With LAK, we obtain for InAl3P3Sb (space group P3m1) a calculated band gap of 0.9 eV.
Calculations on MoRh2Zn (space group I4/mmm) (using the TaRh2Zn cell parameters) with HSE06 yield a calculated band gap of 0.0 eV.
Calculations on CsPdCl3 (space group C2/m) with LDA yield a calculated band gap of 1.4 eV.
With DD-PBE0+SOC, we obtain for HgP2 (space group Pna21) a calculated band gap of 1.6 eV.
Calculations on InGa4Al2As7 (space group R3m) with HSE06 yield a calculated band gap of 1.2 eV.
With r²SCAN+rVV10, we obtain for ZrRhNiZn (space group F-43m) a calculated band gap of 0.0 eV.
Calculations on BaSrPtGa (space group R3m) (at 2 GPa) with MS1 yield a calculated band gap of 0.0 eV.
With TM, we obtain for TiGa2Al (space group I4/mmm) a calculated band gap of 0.0 eV.
Calculations on Gd3CoSn (space group Pm-3m) with PBEsol+SOC yield a calculated band gap of 0.0 eV.
Calculations on Hf2VW (space group Fm-3m) with HSE06 yield a calculated band gap of 0.0 eV.
With PBEsol, we obtain for CsNdS2 (space group P63/mmc) a calculated band gap of 0.0 eV.
Calculations on MgNaAgSnS4 (space group I-4) (uniaxially strained by +2.4% along [001], zero transverse strain) with HSE06 yield a calculated band gap of 2.6 eV.
Calculations on LiGaSSe (space group I212121) ((010)-plane biaxial strain: -3%, cell clamped out of plane) with r²SCANh yield a calculated band gap of 4.0 eV.
With PBE0, we obtain for IrAsS (space group P213) (on the lattice of IrSbS) a calculated band gap of 3.1 eV.
With r²SCAN+SOC, we obtain for CsNaIn2Si2 (space group P4mm) a calculated band gap of 0.0 eV.
Calculations on Mg3Cd3Zn2O8 (space group P4mm) with LDA (remark: doubtful: the gap is so narrow that the bands may be crossed or inverted) yield a calculated band gap of 0.1 eV.
Calculations on NaRbZnS2 (space group P3m1) with r²SCAN0 yield a calculated band gap of 3.0 eV.
With r²SCANh, we obtain for CaBeSe2 (space group I-42d) a calculated band gap of 3.4 eV.
With PBEsol, we obtain for rock-salt ScSe (space group Fm-3m) (+1.5% biaxial strain in the (110) plane) a calculated band gap of 0.0 eV.
Calculations on Nb2WTaC4 (space group Cm) with r2SCAN yield a calculated band gap of 0.0 eV.
With HSE06, we obtain for In2AlAs3 (space group Imm2) (on the lattice of In2AlP3) a calculated band gap of 1.8 eV.
With SOGGA11-X, we obtain for Ba2InO3Br (space group P4/nmm) ((001) biaxial strain, ε = +2%) a calculated band gap of 5.1 eV.
With PBEsol, we obtain for SrIn2 (space group I41/amd) a calculated band gap of 0.0 eV.
Calculations on YIrP (space group P-62m) with HSE06 yield a calculated band gap of 0.0 eV.
With PBEsol+DMFT, we obtain for MnAl (space group Pm-3m) (+2% biaxial strain in the (111) plane, other dimensions held) a calculated band gap of 0.0 eV.
With HSE06, we obtain for ZnTe (space group I4/m) a calculated band gap of 2.0 eV. When ZnTe (F-43m) is measured, the band gap is 2.3 eV (bulk).
With HSE06, we obtain for SrCd2Si2 (space group I4/mmm) a calculated band gap of 0.0 eV.
With LDA (VWN), we obtain for TeOS (space group P21/m) a calculated band gap of 1.4 eV.
With LDA, we obtain for BaMnNiAs2 (space group F222) a calculated band gap of 0.0 eV.
With SOGGA, we obtain for CaAlYZn (space group P4mm) a calculated band gap of 0.0 eV.
Calculations on ZnCN2 (space group I-42d) (uniaxially strained by -1.5% along [110], zero transverse strain) with DD-r²SCANH yield a calculated band gap of 6.1 eV. When unstrained ZnCN2 (I-42d) is measured, the band gap is 4.32 eV (indirect gap).
Calculations on Ca2Cu2AsSb (space group Amm2) with HSEsol (remark: doubtful) yield a calculated band gap of 0.3 eV.